compound & symmetry & case & theory & remark & V/N [Å³/atom] & experimental value \\
\hline
copper & - & - & GFN1-xTB (tight binding) & - & 14.0 & volume = 11.81 Å³/atom (diffraction) \\
NbRh2 & I4/mmm & - & r2SCAN & - & 15.1 & - \\
Ba2SrSn2O7 & I4/mmm & at 10 GPa & r2SCAN & - & 14.2 & - \\
post-perovskite MgGeO3 & Cmcm & at 4 GPa & HSE06 & - & 8.9 & MgGeO3 (C2/c) at ambient pressure: volume = 10.88 Å³/atom (293 K, diffraction) \\
tetragonal LaPt₂As & I-42d & - & r2SCAN & - & 24.6 & - \\
tetragonal In₃Ga₂As₃Sb₂ & I-4m2 & -1.6% uniaxial strain parallel to [100] & TM & doubtful: the cell isn't fully relaxed & 28.0 & - \\
orthorhombic WMo₁₁ & Immm & - & MACE-MPA-0 (machine-learned potential) & - & 15.7 & - \\
Zr6AgZn & Pm-3 & - & PET-OMat-S (machine-learned potential) & - & 21.1 & - \\
trigonal Hf₉Cd₃CN₂ & P-3m1 & - & SevenNet-0 (machine-learned potential) & - & 18.2 & - \\
monoclinic LiY₂RuO₆ & P2₁/c & - & MACE-MPA-0 (machine-learned potential) & - & 11.6 & - \\
tetragonal Cs₂RbTaOF₅ & I4mm & - & PBEsol & - & 20.5 & - \\
orthorhombic GeCSi₆ & Cmm2 & - & GFN1-xTB (tight binding) & - & 20.4 & - \\
C10F8 & P21/c & at 1 GPa & PET-OMat-S+D3(BJ) (machine-learned potential) & doubtful: it relaxed to a cell whose proportions differ from the given one's by over 8% & 11.9 & C10F8 (P21/c) at ambient pressure: volume = 11.76 Å³/atom (100 K, diffraction) \\
trigonal GeSb₄Se₇ & P-3m1 & +1.5% uniaxial strain parallel to [1-100] & r2SCAN+rVV10 & - & 26.4 & - \\
RbFeO6I & P312 & at 5 GPa & r2SCAN & - & 14.3 & - \\
cubic PtBiS & P2₁3 & - & WC & - & 20.9 & - \\